Calculated properties

crystal  symmetry  system  functional  result  measured
Mg2Al2Se5  P-3m1  -  r2SCAN+D3(BJ)  a 3.861 angstrom; c 15.98 angstrom  a = 3.88 Å
HfZr₂Pd  P4/mmm, no. 123  Cu_Pd, 1 of 8 replaced  DFT-r2SCAN  a 3.257 angstrom; c 7.700 angstrom; mean distance between the dopant and its 8 nearest neighbours 2.879 angstrom; lattice volume change on a per-atom basis -0.193 %  -
Sn₅O₆  P2₁/c, no. 14  N_O (site 3 of 3), 4.17% N substitution  r2SCAN+rVV10  a 13.34 angstrom; length of lattice vector b 4.822 angstrom; c 5.818 angstrom; mean distance between the dopant and its 3 nearest neighbours 2.063 angstrom; lattice volume change on a per-atom basis -1.220 %  -
Ga4P3Sb  Amm2  Bi substituting for Sb, 1 in 4  DFT-r2SCAN  a 3.979 angstrom; length of lattice vector b 7.985 angstrom; c 11.29 angstrom; mean distance between the dopant and its 4 nearest neighbours 2.606 angstrom; lattice volume change on a per-atom basis 0.675 %  -
TaNb6Pd  I4/mmm  -  DFT-r2SCAN  a 4.638 angstrom; c 13.09 angstrom  -
Ti₆ZnBi  Pm3̄, no. 200  Sb_Bi, 1 of 4 replaced  DFT-r2SCAN  a 5.163 angstrom; mean distance between the dopant and its 12 nearest neighbours 2.870 angstrom; lattice volume change on a per-atom basis -0.629 %  -
PdSe  P42/m  Hf substituting for Pd (site 1 of 3), 1 in 16  DFT-r2SCAN  a 6.815 angstrom; c 6.983 angstrom; mean distance between the dopant and its 4 nearest neighbours 2.662 angstrom; lattice volume change on a per-atom basis 1.104 %  -
Pb₇S₅Se₂  C2/m, no. 12  -  DFT-r2SCAN  a 7.387 angstrom; length of lattice vector b 4.266 angstrom; c 24.50 angstrom  -
Sr₃Ga₂P₄  C2/c, no. 15  -  DFT-r2SCAN  a 13.21 angstrom; length of lattice vector b 10.22 angstrom; c 6.659 angstrom  -
BaInP  Pnma, no. 62  Sb_P, 1 of 8 replaced  DFT-r2SCAN  a 7.809 angstrom; length of lattice vector b 5.058 angstrom; c 9.500 angstrom; mean distance between the dopant and its 2 nearest neighbours 2.878 angstrom; lattice volume change on a per-atom basis 2.684 %  -
PtNi₂Cu₃Al₆  Fmm2, no. 42  Fe_Cu (next to 8 Al, 4 Cu and 2 Ni), 1 of 6 replaced  DFT-PBEsol  a 5.879 angstrom; length of lattice vector b 5.886 angstrom; c 17.52 angstrom; mean distance between the dopant and its 14 nearest neighbours 2.683 angstrom; lattice volume change on a per-atom basis -0.892 %  -
Mg14CuBi  P-6m2  Mn substituting for Mg (next to 12 Mg), 1 in 28  DFT-r2SCAN  a 6.281 angstrom; c 10.14 angstrom; mean distance between the dopant and its 12 nearest neighbours 3.083 angstrom; lattice volume change on a per-atom basis -1.346 %  -
YNiBi  I4̄m2, no. 119  Se_Bi, (001)-oriented, in-plane biaxial strain of +2%, 1 of 8 sites doped  DFT-PBEsol  a 4.609 angstrom; c 6.281 angstrom; mean distance between the dopant and its 4 nearest neighbours 2.796 angstrom; lattice volume change on a per-atom basis -0.824 %  -
Mo₂Ir₃Co₃  P6̄m2, no. 187  W_Mo (site 1 of 2), 1 of 6 replaced  DFT-r2SCAN  a 5.367 angstrom; c 4.251 angstrom; mean distance between the dopant and its 12 nearest neighbours 2.664 angstrom; lattice volume change on a per-atom basis 0.030 %  -
Ti₅Si₄  P4₁2₁2, no. 92  Ge_Si (site 2 of 2), 1 of 16 replaced  DFT-r2SCAN  a 6.695 angstrom; c 12.16 angstrom; mean distance between the dopant and its 9 nearest neighbours 2.668 angstrom; lattice volume change on a per-atom basis 0.369 %  -
Mg₅SSe₄  Immm, no. 71  -  DFT-HSE06  a 3.825 angstrom; length of lattice vector b 5.415 angstrom; c 19.14 angstrom; density 3.933 g/cc; ⟨d_NN⟩ 2.681 angstrom; shortest interatomic distance 2.629 angstrom  -